compound & space group & system & functional & result & measured \\
\hline
GaTeCl & P21/m, monoclinic & - & HSE06+D3 & calculated smallest direct gap 2.175 eV & - \\
Hf2TiZrO8 & Immm, orthorhombic & - & TASK & calculated smallest direct gap 3.579 eV & - \\
K2Te & Fm-3m & +4.5% uniaxial strain along [001], other dimensions held & WC & calculated smallest direct gap 2.233 eV & - \\
Mg2BN2Cl & C2/c, monoclinic & cell parameters taken from Mg2BN2Br & B3LYP & calculated smallest direct gap 5.363 eV & - \\
Ga2InTeSe2 & P3m1, trigonal & - & TASK & calculated smallest direct gap 1.009 eV & - \\
ZnTe & P63mc, hexagonal & - & DFT-r2SCAN & calculated smallest direct gap 1.795 eV & ZnTe (cubic, F-43m): band gap = 2.26 eV (300 K) \\
Al2CuAgSe4 & I-4, tetragonal & at a pressure of 4 GPa & DFT-PBEsol & calculated smallest direct gap 1.139 eV & - \\
AlN & P42/mnm, tetragonal & -2% (110) biaxial strain & TASK & calculated smallest direct gap 5.756 eV & AlN (F-43m): smallest direct gap = 5.93 eV (film, spectroscopic ellipsometry) \\
SnSi7 & Pm, monoclinic & cell parameters taken from GeSi7 & DFT-HSE06 & calculated smallest direct gap 0.399 eV & - \\
Ge5SSe2Te2 & R3m & - & DFT-PBEsol & calculated smallest direct gap 0.366 eV & - \\
Zn5S4Se & I-4, tetragonal & - & mBJ & calculated smallest direct gap 3.530 eV & - \\
IrNaCs2Cl6 & Fm-3m, cubic & uniaxial ε_[110] = +1.6%, ε⊥ = 0 & r2SCANh & calculated smallest direct gap 2.814 eV & - \\
Sn2PtFeNb2 & I-42d, tetragonal & -3% (100) biaxial strain & DFT-HSE06 & calculated smallest direct gap 1.199 eV; energy relative to the unstrained cell 34.12 meV/atom; mean in-plane stress, positive in tension -10.05 GPa & - \\
CdBeGe2As4 & I-4, tetragonal & - & HISS & calculated smallest direct gap 1.559 eV & - \\
SiC & Imm2, orthorhombic & +1.5% (010) biaxial strain & PBE0 & calculated smallest direct gap 3.299 eV & unstrained SiC (3C, F-43m): smallest direct gap = 6.0 eV (298 K) \\
beta-TaNO & - & -1% (001) biaxial strain & DFT-HSE06 & calculated smallest direct gap 3.380 eV & unstrained TaNO (P21/c): smallest direct gap = 2.67 eV (powder, optical) \\
Cd3MgS4 & R3m, rhombohedral & -4.5% (10-10) biaxial strain & DFT-r2SCAN & calculated smallest direct gap 1.792 eV & - \\
Li2RbF3 & I4/mmm, tetragonal & - & DFT-HSE06 & calculated smallest direct gap 9.663 eV & - \\
NaCl-type GaN & - & - & BEEF-vdW & calculated smallest direct gap 2.281 eV & GaN (wurtzite, P63mc): band gap = 3.4 eV (at Γ) \\
BaSiP2O8 & C2/m, monoclinic & -2% uniaxial deformation along [010] & B3LYP & calculated smallest direct gap 7.734 eV & - \\
SiO2 & C2221, orthorhombic & +1.5% uniaxial deformation along [001] & DFT-r2SCAN & calculated smallest direct gap 6.309 eV & unstrained SiO2 (P42/mnm): optical gap = 8.75 eV (single crystal, 290 K, optical absorption threshold) \\
Zn3CdO4 & R3m, rhombohedral & -2.4% biaxial strain parallel to (11-20), zero out-of-plane strain & TASK & calculated smallest direct gap 1.265 eV & Zn3CdO4 (alloy, P63mc): band gap = 2.46 eV (film, near-band-edge luminescence) \\
TiSi3C4 & P3m1 & at 5 GPa & DD-RSH-CAM & calculated smallest direct gap 2.226 eV & - \\
Hf2PtS3Se3 & P3m1 & - & vdW-DF3-opt2 & calculated smallest direct gap 1.197 eV & - \\